DFT results

- hexagonal ReB2 in P63/mmc: RPBE ΔHf -0.4 eV per atom
- SbF3 in Ama2: PET-MAD (a learned potential that was trained on r²SCAN), at its own relaxed structure and not DFT's ΔHf -2.5 eV per atom; vs lab value: formation enthalpy -2.372 eV/atom (orthorhombic, 298 K)
- CsCl-type TlI in Pm-3m: PBE+D3 ΔHf -0.6 eV per atom; vs lab value: TlI (Cmcm): formation enthalpy -123.8 kJ/mol (298 K)
- UB2 in P6/mmm: DFT (PBE) ΔHf -0.6 eV per atom; vs lab value: formation enthalpy -39.3 kcal/mol (298 K)
- delta-MoN in P63mc: r²SCANh ΔHf -0.5 eV per atom; vs lab value: MoN (phase not stated): formation enthalpy -70 kJ/mol
- calciotantite (CaTa4O11): DFT (r2SCAN) ΔHf -3.2 eV per atom
- PbCl2-type ThS2 in Pnma: optB88-vdW ΔHf -2.2 eV per atom; vs lab value: formation enthalpy -626.3 kJ/mol, or -2.164 eV/atom (298 K)
- filled skutterudite LaRu4Sb12: SCAN ΔHf -0.4 eV per atom
- NdB4 in P4/mbm: PET-OMat (a learned potential that was trained on PBE), at its own relaxed structure and not DFT's ΔHf -0.6 eV per atom; vs lab value: formation enthalpy -266 kJ/mol (give or take 0.016, at 298 K)
- CdIn2S4 in Fd-3m: vdW-DF3-opt2 ΔHf -0.7 eV per atom
- Sr2CuO2Cl2 in I4/mmm: BLYP ΔHf -2.2 eV per atom
- lacunar spinel GaNb4S8: vdW-DF3-opt2 ΔHf -1.1 eV per atom
- Li2SO4·H2O in P21: DFT (PBEsol) ΔHf -1.7 eV per atom; vs lab value: formation enthalpy -1736 kJ/mol for Li2SO4(H2O), or -1.799 eV/atom (298.15 K)
- β-FeB: BEEF-vdW ΔHf -0.3 eV per atom; vs lab value: formation enthalpy -71.2 kJ/mol (orthorhombic)
- ZrAu2 in I4/mmm: HSE06+D3 ΔHf -0.6 eV per atom
- Tl3TaS4 in I-43m: revTPSS ΔHf -0.6 eV per atom
- Cr3Si-type Mo3Al: DFT (PBEsol) ΔHf -0.2 eV per atom
- cubic double perovskite Ba2ZnWO6: vdW-DF2 ΔHf -2.8 eV per atom
- BiVO2(SeO3)2 in P21/c: SCAN ΔHf -1.4 eV per atom
- UN in Fm-3m: rVV10 ΔHf -1.5 eV per atom; vs lab value: formation enthalpy -70.7 kcal/mol (NaCl type, 298 K)
- SmNbO4 in C2/c: r²SCAN0 ΔHf -3.5 eV per atom
- alpha-Ta2C: rVV10 ΔHf -0.5 eV per atom; vs lab value: formation enthalpy -210 kJ/mol (298.15 K)
- HfAu in P4/nmm: revPBE ΔHf -0.5 eV per atom
- RbBO2 in R-3c: vdW-DF2 ΔHf -2.5 eV per atom; vs lab value: formation enthalpy -971 kJ/mol (298 K)
- HoAu3 in Pmmn: revTPSS ΔHf -0.7 eV per atom
- scheelite-type BaMoO4 in I41/a: HSEsol ΔHf -2.6 eV per atom; vs lab value: formation enthalpy -1550 kJ/mol (scheelite, tetragonal, powder, 298.15 K, solution calorimetry)
- InI in Cmcm: SCAN ΔHf -0.5 eV per atom; vs lab value: formation enthalpy -27.8 kcal/mol (298 K)
- A-type Pr2O3 in P-3m1: DFT (PBE) ΔHf -3.2 eV per atom; vs lab value: formation enthalpy -1810 kJ/mol (powder, 298 K, solution calorimetry)
- low-temperature GeS2 in Fdd2: rev-vdW-DF2 ΔHf -0.3 eV per atom; vs lab value: GeS2 (P21/c): formation enthalpy -125 kJ/mol (at 298 K, by fluorine bomb calorimetry)
- Sn2P2S6 in Pc: hybrid DFT (HSE06) (remark: it relaxed far from the starting structure) ΔHf -0.4 eV per atom
- CuAu-I-type MnPt: hybrid DFT (HSE06) ΔHf -0.9 eV per atom
- orthorhombic α-CuSCN: DFT (r2SCAN) ΔHf 0.1 eV per atom